First-principles data

Compound  Symmetry  Functional  Remark  Result  observed
Er3NiPd2Sn3  P-62m, #189  PBE  4f levels left out  calculated band gap 0.0 eV  -
Cs2CuTaS4  C2, #5  r2SCAN+rVV10  -  volume 30 Å³ per atom  -
Ca2PbF6  P-62m, #189  HSE06  -  calculated band gap 6.3 eV  -
KMo2F7  C2, #5  a study of an altermagnet's splitting in HSE06 (with r2SCAN+U's k-mesh correction)  from a coarse k-mesh  mean altermagnetic splitting in HSE06 0.008 eV  -
CdPbPo2  P3m1  r2SCAN+rVV10  -  volume 38 Å³ per atom  -
LaLuO3 (lanthanum lutetium oxide)  C2/m, #12  HSE06  -  calculated band gap 5.4 eV  LaLuO3 (Pnma): optical gap = 5.6 eV (at an unstated temperature, on a single crystal)
Yb6Ni3Al7O24  I-43d, #220  r2SCAN  -  density 6.91 g/cm³; energy above competing phases 43 meV/atom; cohesive energy 5.93 eV/atom  -
MgCu2Ga  Fm-3m, #225  PBE  -  density 6.41 g/cm³; energy above competing phases 43 meV/atom; cohesive energy 2.93 eV/atom; states at Fermi level 0.21 per eV per atom  -
GdAl3  Pm-3m  r2SCAN  -  density 5.12 g/cm³; cohesive energy 4.12 eV/atom; states at Fermi level 0.265 per eV per atom  GdAl3 (P63/mmc): density = 4.979 g/cm³ (X-ray density)
CdSiO3  R-3  r2SCAN  -  density 6.05 g/cm³; energy above competing phases 151 meV/atom; cohesive energy 5.07 eV/atom  CdSiO3 (P21/c): density = 4.928 g/cm³
KMg4As3  R-3m, #166  r2SCAN+rVV10  -  energy of formation -0.8 eV per atom  -
Ga6P7H3  P1, #1  r2SCAN  -  calculated band gap 1.9 eV  -
KLiMn2O5  P1, #1  PBEsol  -  largest atomic moment 2.28 μB; magnetisation 0.00 T; lead of parallel spins over the best other order -32 meV per magnetic atom  -
CdAs2Te4  R-3m, #166  r2SCAN  the crystal is unstable  energy given off on taking up O2 4.55 eV per molecule  -
Li9U2S8  R-3m  r2SCAN  the magnetic order is undecided  largest atomic moment 2.22 μB; magnetisation 0.16 T; size of the spin polarisation at Fermi level 67 %; lead of parallel spins over the best other order 0.0 meV per magnetic atom  -
BaPbWO5  C2/m, #12  r2SCAN  -  bulk modulus 47 GPa  -
SrBe2P2  I4/mmm, #139  LAK  -  density 3.27 g/cm³; energy above competing phases -122 meV/atom  -
AgFeOBr2  P21/m  r2SCAN+U+rVV10  -  calculated least direct gap 1.24 eV  -
ordered Rb0.5K1.5PdC2  Pm, #6  r2SCAN+rVV10  -  bulk modulus 38 GPa  -
KBeH3  Pnma, #62  r2SCAN+rVV10  -  density 1.32 g/cm³; cohesive energy 2.68 eV/atom  -
CuMnF5  C2/c  r2SCAN+U+rVV10  -  largest atomic moment 3.29 μB; magnetisation 0.00 T; lead of parallel spins over the best other order -26 meV per magnetic atom  -
NbMnGe  P-62m, #189  PBE  -  largest atomic moment 2.16 μB; magnetisation 0.00 T; size of the spin polarisation at Fermi level 0.0 %; lead of parallel spins over the best other order -127 meV per magnetic atom  -
ScTiGe  I4/mmm, #139  PBE  -  energy of formation -0.7 eV per atom  -
TiAl2  Fd-3m, #227  r2SCAN  -  density 3.56 g/cm³; energy above competing phases 88 meV/atom; cohesive energy 4.34 eV/atom; states at Fermi level 0.20 per eV per atom  TiAl2 (I41/amd): density = 3.512 g/cm³ (X-ray density)